Computed values

crystal; space group; case; method; remark; result; experiment
NbVCN; Pmm2; at 4 GPa; PET-MAD-S 1.6 (machine-learned potential); -; volume per atom 9.9 Å³ per atom; -
wurtzite InN; P63mc; -; HSEsol; -; calculated minimum vertical band gap 0.645 eV; band gap = 0.7 eV (photoluminescence)
β-FeB; Pnma; -0.75% biaxial strain in the (001) plane; PET-OMat-S (machine-learned potential); -; volume per atom 7.9 Å³ per atom; unstrained FeB (Pnma): volume = 8.23 Å³/atom (300 K, diffraction)
Pt4Pd2GeSi2; Immm; -1.5% uniaxial strain along [010]; r2SCAN; -; volume per atom 15.8 Å³ per atom; -
cubic SrTiO3; -; on the lattice of BaTiO3; PET-OMat-S+D3(BJ) (machine-learned potential); -; frequency of the lowest Γ-point optical mode (negative values denote imaginary frequencies) -222.9 cm^-1; -
Pb2Hg3SeTe4; Imm2; -; PBEsol; -; E_form -0.14 eV atom⁻¹; -
LaYO3; P3m1; -1% uniaxial strain along [0001]; PBEsol; -; "energy relative to the unstrained structure 0.533 meV/atom; longitudinal stress in uniaxial tension (+) or compression (−) -1.006 GPa"; -
Pb2TiVO6; P4/mmm; -; PBE+rVV10L; -; DOS within ~0.2 eV of EF 0.292 states/eV per atom; -
IrCo2; P-3m1; -; PBEsol; not the ground state; B0 267 GPa; -
HgCdSTe; P3m1; -0.75% uniaxial strain along [11-20]; PET-OMAD-S (machine-learned potential); -; volume per atom 29.4 Å³ per atom; -
GaAlPSb; P3m1; -; LDA; -; "lattice parameter along the a axis 4.049 angstrom; cell length c 6.700 angstrom; mass density 4.354 g/cc; mean NN distance 2.422 angstrom"; -
bct Sn; I4/mmm; -; MACE-MPA-0 (machine-learned potential); -; volume per atom 27.4 Å³ per atom; volume = 29.51 Å³/atom (diffraction)
ordered Cs0.5K0.5F; P4/mmm; on the lattice of CsRbF2; PBE; -; "mean NN distance 2.972 angstrom; avg. NN distance at the K site (6 neighbors) 2.975 angstrom"; -
Ti3Al5; Pmmm; +2% uniaxial strain along [100]; EAM (force field); -; "energy relative to the unstrained structure 2.414 meV/atom; longitudinal stress in uniaxial tension (+) or compression (−) 2.324 GPa"; -
Ga5Al2SbAs6; R3m; at 6 GPa; MACE-MPA-0 (machine-learned potential); -; volume per atom 22.7 Å³ per atom; -
KBiZr2O6; I-42m; at 4.5 GPa; PBEsol; -; calculated minimum vertical band gap 2.432 eV; -
Ba3CdV2O9; P-3m1; -; PBE+U; -; "lattice parameter along the a axis 5.775 angstrom; cell length c 7.189 angstrom"; -
Cd2AsCl; P3m1; -; PBE; -; volume per atom 30.9 Å³ per atom; -
PtAsF; -; sheet, +0.75% uniaxial strain in its plane, at right angles to a shortest lattice vector; LDA; without LO-TO splitting; highest Γ-point phonon frequency 348 cm^-1; -
GaTe; -; sheet; WC; -; harmonic mean of the directional hole effective masses 1.896 m₀; -
LaYAl2O6; R32; -2.4% biaxial strain in the (0001) plane; PET-OMat-S (machine-learned potential); -; volume per atom 10.4 Å³ per atom; -
KCuMoN2; P-4m2; -0.5% uniaxial strain along [100]; BLYP; -; DOS within ~0.2 eV of EF 0.570 states/eV per atom; -
Li2FeTe2; P-4m2; -0.5% biaxial strain in the (001) plane; r2SCAN; not the ground state; "DOS within ~0.2 eV of EF 0.189 states/eV per atom; spin polarization around the Fermi energy -99.28 %; max. atomic spin moment ms 3.475 μB"; -
HfSi; P63/mmc; started as NiAs type; PBE; -; E_form -0.44 eV atom⁻¹; HfSi (Pnma): formation enthalpy = -34 kcal/mol (298 K, listed as formation energy)